First-principles data

r²SCAN+rVV10 gives ordered Ba0.5Ca0.5Si2 (P-3m1) an atomic volume of 23 Å^3/atom.

LDA gives ordered SnTe1.5S0.5 (R-3m) a near-Fermi-level density of states (DOS, window half-width ≈ 0.4 eV) of 0.516 states/eV per atom.

PBEsol+D3(BJ) predicts that rutile ZnF2 (P42/mnm) has an effective mass of electrons of 0.42 m_0.

As measured, ScFe2 (P63/mmc) has a saturation moment per atom of 0.7733 μB (powder, 4 K, magnetometry). PBEsol predicts that C15 ScFe2 has a total magnetic moment per atom of 0.8 μB/atom.

MS2 predicts that the gallium carbide Ga4C (Pm-3m) has a calculated band gap of 0.0 eV.

PBE gives the calcium manganese arsenide CaMn2As2 (P-3m1) (+1% equibiaxial strain in (0001)) an atomic volume of 21 Å^3/atom.

PET-MAD-S 1.6 (machine-learned potential) gives the strontium lead titanium oxide SrPbTi2O6 (Pmm2) (under an applied pressure of 16 GPa) an atomic volume of 11 Å^3/atom.

SevenNet-l3i5 (machine-learned potential) gives Hf2GeSiO8 (I-4) a polycrystalline shear modulus in the Voigt-Reuss-Hill approximation of 90.09 GPa, a VRH Young's modulus of 238.5 GPa, an elastic stiffness coefficient c11 of 386.4 GPa, an elastic stiffness coefficient c12 of 182.8 GPa, an elastic stiffness coefficient c13 of 147.6 GPa and an elastic stiffness coefficient c33 of 318.5 GPa.